First-principles data

[r2SCAN+U] CuBe₃AlO₅ (P3m1): net magnetization = 0.00 Bohr magnetons per atom
[r2SCAN] CoBe₈Ga (R3m): volume per atom = 8.7 Å3/atom
[r2SCAN+U] Ba₂CaWO₆ (R3̄): volume per atom = 14.8 Å3/atom [lab value: Ba2CaWO6 (I4/m): volume = 14.76 Å³/atom (diffraction)]
[r2SCAN] Na5Sr2N (R-3m): volumetric mass density = 1.79 g/cc, ΔE vs. competing phases = 5 meV atom⁻¹, E_coh = 1.97 eV atom⁻¹, density of states at the Fermi energy = 0.41 per eV per atom
[Boltzmann equation in r2SCAN+U] KVO₃ (Pbcm), temperature: 300: mean relative phonon linewidth at room temperature (BTE, r2SCAN+U) = 9.67 %
[r2SCAN] MgIr2Se4 (Fd-3m): volume per atom = 21.6 Å3/atom
[r2SCAN] (116)-oriented HfZrAl₆ surface (I4/mmm): surface energy per unit area = 1.68 J/m2
[the Boltzmann equation for a metal (on r2SCAN's electron-phonon coupling, with PBEsol's spin-orbit correction)] Hf₃Al₇Si₂ (I4̄m2), spin-orbit: if heavy: electron-phonon resistivity ρe-ph at room temperature = 16.59 μΩ cm, ρph(300 K) along the best-conducting direction (r2SCAN, SOC-corrected where applicable) = 13.12 μΩ cm, ratio of worst-direction to best-direction resistivity in r2SCAN, after any SOC correction = 2.68, electronic mean free path ℓ at room temperature from r²SCAN, with any spin–orbit coupling correction included = 22.2 nm, r2SCAN Drude scattering time τ of electrons at room temperature, including any SOC correction = 32.3 fs, ρ(300 K) for 8 nm × 8 nm wire (r2SCAN, SOC-corrected where applicable) = 53.4 μΩ cm
[r2SCAN] rock-salt ScBi (Fm-3m): rms Fermi velocity = 6.53 10⁵ m/s, unscreened plasma frequency along a = 2.49 eV, Drude plasma frequency for E ∥ b = 2.49 eV, Drude plasma frequency for E ∥ c = 2.49 eV
[r2SCAN] IrZnTl₂ (P4₂/mnm): shear modulus G = 45 GPa, Young modulus = 116 GPa
[r2SCAN] (001)-oriented Zn₂Sn₂AsP₃ surface (C2): surface energy per unit area = 0.76 J/m2
[r2SCAN+rVV10] CdTe, temperature: 300, grain: 50: lattice contribution to the c-axis thermal conductivity at room temperature from Boltzmann transport theory at the r2SCAN level = 5.50 W/(m·K), κ_lat of a polycrystal with 50 nm grains normalised to the single-crystal value (vdW-corrected r2SCAN, T = 300 K) = 35 % [lab value: thermal conductivity = 5.85 W/(m K) (sphalerite, 300 K)]
[PBEsol, with HSE06's band energies] TmTh₂Pt₂AgSn₃ (P3m1), carriers: holes: hole mobility along the highest-mobility axis (full matrix elements) = 470 cm2/V·s, hole mobility perpendicular to the c axis in a tetragonal, trigonal or hexagonal crystal = 470 cm2/V·s, μ(m*_DOS/m0)^(3/2) for holes = 270 cm2/V·s, τm (holes) = 96 fs, abs(S) at nh = 10¹⁸ cm⁻³ (same model) = 430 μV K⁻¹, m*_DOS,h (HSE06 bands) = 0.78 m_0
[r2SCAN] MgGa₂N₂ (R3̄m): ΔHf = -0.66 eV atom⁻¹
[a model fitted to full electron-phonon transport (PBEsol, on bands fitted to HSE06's)] GaAs, carriers: both: peak directionally averaged thermoelectric power factor for electrons, predicted by a model fit to full matrix elements = 30 μW/(cm K²)
[r2SCAN+U] V2SiB2O10 (C2): net magnetization = 0.00 Bohr magnetons per atom